First-principles data

compound & space group & system & method & remark & result & experiment \\
\hline
CdZnGeO$_{4}$ & No. 74 & - & DFT (PBEsol) & doubtful & static dielectric constant 18.1 & - \\
In$_{3}$Ga$_{4}$PAs$_{6}$ & No. 8 & - & PET-OMat-S (machine-learned potential) & - & lowest optical phonon at the zone centre (negative if imaginary) 44.87 cm⁻¹ & - \\
ZrSn2Te6 & P-31m & - & rVV10 & - & density of states within about 0.2 eV of the Fermi level 0.944 states/eV per atom; elastic constant C11 52.86 GPa; elastic constant C12 30.25 GPa; elastic constant C13 29.66 GPa; elastic constant C33 44.20 GPa; elastic constant C44 0.10 GPa & - \\
NaH$_{2}$N & No. 5 & - & hybrid DFT (HSE06) & - & calculated band gap 3.36 eV & - \\
BaCaZnS3 & Cmcm & - & LAK & doubtful: it includes the strain energy of another functional's geometry & formation energy -1.97 eV per atom & - \\
ZrIrLiAl & No. 216 & - & DFT (PBEsol) & - & density 8.579 g/cm³; mean distance to the nearest neighbour 2.712 Å; lattice constant a 6.263 Å; mean distance from the Li site to its 8 nearest neighbours 2.712 Å & - \\
Nb5Ir & Cmmm & - & PET-OMat-S (machine-learned potential) & - & bulk modulus 200 GPa & - \\
GdCuO$_{2}$ & No. 194 & at p = 1.5 GPa & EV93 & - & net magnetic moment 1.75 μB per atom & - \\
RhCo$_{3}$Zn$_{4}$ & No. 123 & - & DFT (PBEsol) & without LO-TO splitting & highest zone-center phonon frequency 283 cm⁻¹ & - \\
HfTi3CN2 & Imm2 & - & r²SCAN+SOC & - & formation energy -1.42 eV per atom & - \\
Pt$_{2}$CoAl$_{3}$ & No. 123 & uniaxial strain ε = -0.75% along [110] & AM05 & - & density of states within about 0.2 eV of the Fermi level 0.500 states/eV per atom & - \\
elemental fluorine & No. 176 & at p = 1 GPa & CAM-B3LYP & - & calculated band gap 10.23 eV & - \\
primitive-mixed CuAu copper zinc tin sulphide & - & - & WC & - & formation energy -0.47 eV per atom & Cu2ZnSnS4 (I-4): formation enthalpy -468 kJ/mol (at 298 K, by reaction calorimetry from simple sulphides) \\
sodium metaantimonite & No. 15 & - & PBEsol+D3(BJ) & doubtful: it includes the strain energy of another functional's geometry & formation energy -1.62 eV per atom & - \\
Cs$_{3}$Bi$_{3}$Te$_{2}$SSe$_{3}$ & No. 8 & - & PBEsol+D3 & doubtful: it includes the strain energy of another functional's geometry & formation energy -0.74 eV per atom & - \\
Ti$_{2}$MoAu & No. 225 & - & hybrid DFT (HSE06) & - & density of states within about 0.2 eV of the Fermi level 0.768 states/eV per atom; mean Fermi velocity 3.638 10⁵ m/s; shear modulus (Hill average) 73.38 GPa; Young's modulus (Hill average) 194.5 GPa; elastic constant C11 280.8 GPa; elastic constant C12 137.5 GPa & - \\